ScPb2NbO6 [Pmm2] / SevenNet-l3i5 (machine-learned potential) / lowest optical phonon at the zone centre (negative if imaginary) -76.46 cm⁻¹
WZrO₅ [Pm, #6] / rSCAN / calculated smallest direct gap 1.326 eV
HfLu [P-6m2] / DFT (PBEsol) / formation energy 0.0 eV per atom
SmLa [R-3m, #166] / MACE-MPA-0 (machine-learned potential) / bulk modulus 29 GPa
Sc2In3B3N8 [Pm] / DFT (r2SCAN) / hole mass (harmonic mean over directions) 0.638 m_e
SnSrO₃ [P6₃mc, #186] / PBEsol+D3(BJ) (remark: doubtful: it includes the strain energy of another functional's geometry) / formation energy -2.1 eV per atom
SnCdS₂ [P4mm, #99] / DFT (LDA) (remark: doubtful: it includes the strain energy of another functional's geometry) / formation energy -0.3 eV per atom
AlCuCaSb₂ [P3m1, #156], +1.5% biaxial strain in the (0001) plane / DFT (PBEsol) / volume 26 Å³ per atom
GeSi₃ [P-4m2, #115], +3.6% biaxial strain in the (100) plane, other dimensions held / DFT (PBE) (remark: without LO-TO splitting) / highest zone-center phonon 451 cm⁻¹; vs measured: Si0.75Ge0.25 (diamond-type random alloy, Fd-3m): highest zone-centre phonon 502 cm⁻¹ (film, 300 K, Raman scattering)
Mn6AuAlC2 [P4/mmm], on the lattice of Mn6CuAlC2 / DFT (PBE) / magnetic moment 1.0 μB per atom
monoclinic Ga₂S₃ / PET-MAD-S 1.6 (machine-learned potential) / volume 22 Å³ per atom; vs measured: volume 21.34 Å³/atom (294 K, diffraction)
NbBiSr₂O₆ [Amm2, #38] / r²SCAN+rVV10 / hole mass (harmonic mean over directions) 1.289 m_e
Ti₂AlLiO₆ [P4/mmm, #123] / DFT (PBE) / electron effective mass 0.38 electron masses
SnTiBa₂O₆ [Fm-3m, #225], +1.5% biaxial strain in the (110) plane / DFT (PBE) / volume 14 Å³ per atom
wurtzite CdO, +1% biaxial strain in the (11-20) plane / DFT (PBEsol) / energy relative to the unstrained cell 0.678 meV/atom / mean in-plane stress, positive in tension 0.759 GPa
CoFe₄B₂As [I4/mcm, #140] / DFT (PBE) / volume 10 Å³ per atom
Ta₃N₅ [Cmcm, #63] / DFT (LDA) / electron effective mass 0.38 electron masses
Sn2SiC [R3m], at 6 GPa / DFT (LDA) / volume 18 Å³ per atom
ZrTaGe2 [Pmm2], at 5 GPa / MS2 / density of states within about 0.2 eV of the Fermi level 0.439 states/eV per atom
V₂ErGdO₈ [I-4m2, #119], +3.6% shear strain between [110] and [001] / DFT (PBE) / magnetic moment 0.8 μB per atom
ZrSi [Fm-3m, #225] / rVV10 / elastic constant C44 23.05 GPa
BaTaSbO6 [F-43m] / DFT (PBEsol) (remark: without LO-TO splitting) / highest zone-center phonon 884 cm⁻¹
Pb3ZnSe4 [R-3m] / DFT (PBE) / calculated smallest direct gap 0.260 eV
GaTi₂C MAX phase [P6₃/mmc, #194] / DFT (PBEsol) / density of states within about 0.2 eV of the Fermi level 0.329 states/eV per atom
SnCN2 [R-3m] / MACE-MPA-0 (machine-learned potential) (remark: without LO-TO splitting) / highest zone-center phonon 1962 cm⁻¹
NbTaLi₂O₆ [R3, #146], R3 order with 23% unlike pairs / RPBE (remark: doubtful: it includes the strain energy of another functional's geometry) / energy relative to the R3 order with 100% unlike pairs 131.8 meV/atom
SnO₂, 2D form / rSCAN / electron effective mass 0.35 electron masses
AlGa₂AuP₄ [Pm, #6] / DFT (PBE) / volume 21 Å³ per atom
TaTe2, sheet, +3% biaxial strain in its plane / CHGNet 0.3.0 (machine-learned potential) (remark: without LO-TO splitting) / highest zone-center phonon 164 cm⁻¹
Ga3AlAs4 [Amm2], at 8 GPa / GFN1-xTB (tight binding) / lowest optical phonon at the zone centre (negative if imaginary) 12.51 cm⁻¹
Hf₇TaSi₈ [Pmmm, #47] / DFT (PBEsol) / volume 17 Å³ per atom
wurtzite InSb [P6₃mc, #186], +2.4% uniaxial strain along [1-100] / PET-OMat-S (machine-learned potential) / energy relative to the unstrained cell 3.423 meV/atom / uniaxial stress, positive in tension 1.263 GPa